First-principles data

wurtzite CdSe (P63mc), S substituting for Se, 1 in 18 by GGA-PBEsol → computed widest gap near the Fermi level 0.551 eV, computed gap between filled and empty levels 0.551 eV; vs experiment: undoped CdSe (P63mc): band gap = 1.74 eV (300 K)
scandium orthotantalate (Cmmm), Hf_Ta center, -3% biaxial strain in the (100) plane ({110} in the parent tetragonal cell), 1/4 doping by GGA-PBEsol (remark: doubtful) → substitution energy 0.59 eV
half-Heusler TaRuSb, neutral Ta_i center, 24-atom host supercell by RPBE (remark: doubtful: the moment doesn't fit the electron count, so bands are partly filled on this k-mesh) → net spin moment of the cell 1.223 μB, largest spin moment on one atom 0.387 μB
BaCaTi2O6 (P4mm), neutral v_O center (site 3 of 4), 30-atom host supercell by r2SCAN+rVV10 → computed widest gap near the Fermi level 1.693 eV, computed gap between filled and empty levels 0.000 eV
Al6C3SeS2 (10-10) (P31m), film thickness 15.5 Å by GGA-PBEsol → electron affinity 3.28 eV
fergusonite yttrium orthoniobate by GGA-PBEsol → computed band gap 3.57 eV; vs experiment: band gap = 4.4 eV (transmittance)
PbSnSeTe (11-20) (R3m), film thickness 6.6 Å by GGA-PBEsol → mean distance to the nearest neighbour 2.791 Å, distance between the film's outermost nuclei 4.473 Å, shortest distance between two atoms 2.554 Å
NbMoN2 (P-6m2), neutral Mo_Nb center, 36-atom supercell, elemental reference states by r2SCAN+rVV10 → defect formation energy 1.61 eV
orthorhombic nickel monogermanide (010), film thickness 8.6 Å by GGA-PBEsol → work function 4.75 eV
wittichenite Cu3BiS3 by GGA-PBE → lattice constant a 6.888 Å, lattice constant b 7.720 Å, lattice constant c 10.40 Å; vs experiment: a = 6.716, b = 7.723, c = 10.395 Å (diffraction, on the paper's own axes)
GaAl5N6 (P31m) by SevenNet-l3i5 (machine-learned potential) → volume 10.8 Å³/atom
ZrNbC2 (R-3m), neutral v_Nb center, 28-atom host supercell by PW91 → density of states within about 0.4 eV of the Fermi level 0.276 states/eV per atom
MgCdSSe (11-20) (P3m1), film thickness 8.3 Å by PBE0@PBE → computed smallest direct gap 3.740 eV
CuPt-ordered Ga2PAs (R3m), (11-20) surface, 7.8 Å film by PBEsol+D3 → computed band gap 1.00 eV; vs experiment: bulk GaP0.5As0.5 (alloy, F-43m): band gap = 2.05 eV
TaMoC2 (P-6m2), (11-20) surface, 8.9 Å film by GGA-PBEsol → work function 4.12 eV
TiSiO4 (P2) by GGA-PBEsol → mean distance from Ti to its 4 nearest neighbours 1.803 Å
Ge3Si3N8 (R-3m) by PET-OMAD-S (machine-learned potential) → elastic constant C44 188.5 GPa, Poisson's ratio (Hill average) 0.188, Vickers hardness (empirical estimate) 31.84 GPa, longitudinal speed of sound in a polycrystal 10.10 km/s, transverse speed of sound in a polycrystal 6.258 km/s, elastic Debye temperature 983.1 K
Zn2InAl3O8 (P1), neutral O vacancy (site 5 of 8), 28-atom cell by GGA-PBEsol → mean outward shift of the defect site's first shell of neighbours -0.086 Å, largest shift of a host atom 0.267 Å
CsKH2F4 (I422), (100) surface, 8.9 Å film by HSE06@PBE (remark: doubtful: the cells may differ in a second way, such as a distortion that only some of them made, so their differences needn't come from the stated change) → ionization energy 9.29 eV
Ba2AgSb (110) (Fm-3m), film thickness 11.6 Å by HSE06@PBE → ionization energy 2.88 eV
MgCd2Se2S (P21) by GGA-PBEsol → mean electron mass 0.14 m_e
TaP (P-6m2), (11-20) surface, 11.5 Å film by WC → density of states within about 0.2 eV of the Fermi level 0.432 states/eV per atom
SnSi2Ge3 (11-20) (P3m1), 6.1 Å thick hydrogen-passivated film by GGA-PBEsol → electron affinity 3.28 eV
Ta3NbO10 (Amm2), neutral v_Ta center (site 3 of 3), 28-atom host supercell by GGA-PBEsol → computed widest gap near the Fermi level 1.366 eV, computed gap between filled and empty levels 0.078 eV